DFT results

PET-OMAD-S (machine-learned potential) run on Ca2Au2Pb(100) surface [P4/mbm], film thickness 3.9 Å finished: surface energy = 0.83 J/m²
revPBE run on orthorhombic nickel monogermanide finished: density of states within about 0.2 eV of the Fermi level = 0.297 states/eV per atom
PBEsol run on Co3NiSi4 [R3], neutral Si vacancy (next to 6 Co, 1 Ni and 6 Si), 32-atom cell, from the pure elements finished: formation energy = 1.73 eV
PBEsol run on Ruddlesden–Popper KLaTiO4 finished: volume = 14.0 Å³ per atom; vs observed: volume 14.20 Å³/atom (298 K, diffraction)
PBE run on platinum (Pt) finished: bulk modulus = 250 GPa; vs observed: bulk modulus 278.3 GPa (298 K, isothermal)
MEAM (force field) run on CoNi3(0001) surface [P63/mmc], film thickness 4.0 Å finished: surface energy = 1.59 J/m²
LDA run on MgNSe3 [R-3], two-dimensional crystal, 1L nanosheet finished: ionization energy = 5.71 eV
PBE run on SnGeSb2Se5 [Cm] finished: volume = 28.6 Å³ per atom
SCAN run on Al4AsN3 [P-43m], Si atom occupying a N lattice site, 1 in every 12 substituted (remark: doubtful) finished: net spin moment of the cell = 0.258 μB, largest spin moment on one atom = 0.025 μB
PBEsol run on Ni2In3(0001) surface [P-3m1], film thickness 10.6 Å finished: density of states within about 0.2 eV of the Fermi level = 0.474 states/eV per atom
B3LYP run on zirconium titanate (ZrTiO4) [Pmc21], P atom occupying an O lattice site (next to 2 Zr), 6.25% P doping finished: calculated gap between filled and empty levels = 2.249 eV, net spin moment of the cell = 1 μB, largest spin moment on one atom = 0.352 μB
MACE-MPA-0 (machine-learned potential) run on inverse Heusler Mn2RuSi [F-43m], (110) surface, 8.1 Å film finished: surface energy = 2.04 J/m²
PBE run on SrIrO3 [Cmcm], neutral Sr-site vacancy, supercell of 30 atoms finished: mean outward shift of the defect site's first shell of neighbours = 0.070 Å, largest shift of a host atom = 0.211 Å
HSE06@PBE run on Sn2SeTe [P21/m], sheet, 1 layer finished: electron affinity = 3.17 eV
r2SCAN run on K2Sb4S7 [C2/c], neutral Sb-on-K antisite, 26-atom cell, from the pure elements (remark: doubtful) finished: formation energy = 3.46 eV
PBEsol run on NbMoRu2 [P4/mmm], Zr atom occupying a Nb lattice site, 1 in every 8 substituted finished: lattice constant a = 2.865 Å, lattice constant c = 7.322 Å, mean distance from the doped site to its 12 nearest neighbours = 2.876 Å, change in volume per atom = 0.774 %